Crystal & Symmetry & System & Method & Remark & Result & expt. \\
\hline
NbW3Si8 & C2/m & - & DFT-PBEsol & - & cell volume per atom 13.7 Å³/atom & - \\
SrO & P4/nmm & - & r²SCAN+rVV10 & - & cell volume per atom 16.3 Å³/atom & SrO (Fm-3m): volume 17.18 Å³/atom (diffraction) \\
SnHfSi2O8 & I-4m2 & at the lattice parameters of HfGeSi2O8 & PBE0@PBE & - & calculated E_g 5.83 eV & - \\
SiSn & Cm & - & DFT-PBE & - & DOS near E_F (about ±0.2 eV) 0.070 states/eV per atom & - \\
ZrHfN2 & P-6m2 & - & DFT-PBEsol & without LO-TO splitting & highest Γ-point phonon frequency 656 cm-1 & - \\
Al4SbAs3 & P-43m & -3% [001] uniaxial strain & PBEsol+D3(BJ) & - & directional harmonic mean hole mass ⟨1/m_h*⟩⁻¹ 0.202 mₑ; strain energy 4.192 meV per atom; uniaxial stress (+ tensile, − compressive) -1.792 GPa & - \\
SnS2 & I-42d & +2.4% biaxial strain in the (001) plane & DFT-PBE & - & perpendicular strain ε_⊥ along the (001) normal -2.539 % & - \\
BAs & Fm-3m & - & GFN1-xTB (tight binding) & - & aggregate compressional wave velocity V_P 6.608 km/s; transverse elastic wave velocity in the polycrystal 3.644 km/s; θ_D^el 535.8 K & BAs (zincblende, F-43m): Debye temperature 800 K \\
Fe2PtPd & P4/mmm & - & DFT-PBEsol & - & length of lattice vector a 3.793 Å; cell parameter along the c axis 3.694 Å; density 12.91 g/cm3; average nearest-neighbor distance ⟨d_NN⟩ 2.647 Å; smallest first-neighbour distance of platinum 2.647 Å; maximum first-shell bond length around platinum 2.682 Å & - \\
Sn3TiS8 & R-3m & biaxial ε_∥ = +1.5%, (0001) plane & DFT-PBEsol & - & calculated minimum direct band gap 0.449 eV & - \\
ReW2NbS8 & Pmm2 & -0.8% [001] uniaxial strain & rev-vdW-DF2 & - & maximum first-shell bond length around rhenium 2.405 Å; average lateral strain 0.147 % & - \\
ilmenite-type BiNaO3 & - & under +1.8% shear between [11-20] and [1-100] & DFT-PBEsol & - & strain energy 0.562 meV per atom; τ 0.688 GPa & - \\
AlNb3C2 & P6_3/mmc & - & DFT (r2SCAN) & - & DOS near E_F (about ±0.4 eV) 0.268 states/eV per atom & - \\
CuCo5 & P-62m & - & WC & - & net magnetization 1.33 μB/atom & - \\
CuNb & P4/mmm & - & DFT-PBE & - & elastic stiffness constant C13 129.0 GPa; elastic stiffness constant C33 226.6 GPa; elastic stiffness constant C44 102.1 GPa; Hill-averaged Poisson ratio 0.352; aggregate compressional wave velocity V_P 5.207 km/s; transverse elastic wave velocity in the polycrystal 2.490 km/s & - \\
SnTiSe2Te2 & P3m1 & - & rev-vdW-DF2 & - & heat of formation -0.42 eV atom⁻¹ & - \\
NbTiN2 & Pmm2 & - & DFT (r2SCAN) & - & heat of formation -1.47 eV atom⁻¹ & - \\
Ga4In2NSb5 & P3m1 & - & DFT (LDA) & - & heat of formation 0.07 eV atom⁻¹ & - \\
ScTe2Sb3Se & R3m & - & PET-OMat-S (machine-learned potential) & doubtful: it relaxed to a cell whose proportions differ from the given one's by over 8% & cell volume per atom 29.2 Å³/atom & - \\
SnGe & R-3m & - & PET-OMAD-S (machine-learned potential) & - & cell volume per atom 28.5 Å³/atom & - \\
Ga2O3 & R3m & - & SCAN & - & cell volume per atom 10.2 Å³/atom & Ga2O3 (C2/m): volume 10.44 Å³/atom (273 K, diffraction) \\
chalcopyrite AlCuTe2 & - & - & DFT (LDA) & - & cell volume per atom 26.5 Å³/atom & - \\
HfSn3O8 & P-4m2 & - & DFT (r2SCAN) & doubtful: it includes the strain energy of another functional's geometry & heat of formation -2.30 eV atom⁻¹ & - \\
Sc2HgNaTe4 & P4/mmm & - & PET-OMAD-S (machine-learned potential) & - & cell volume per atom 26.4 Å³/atom & - \\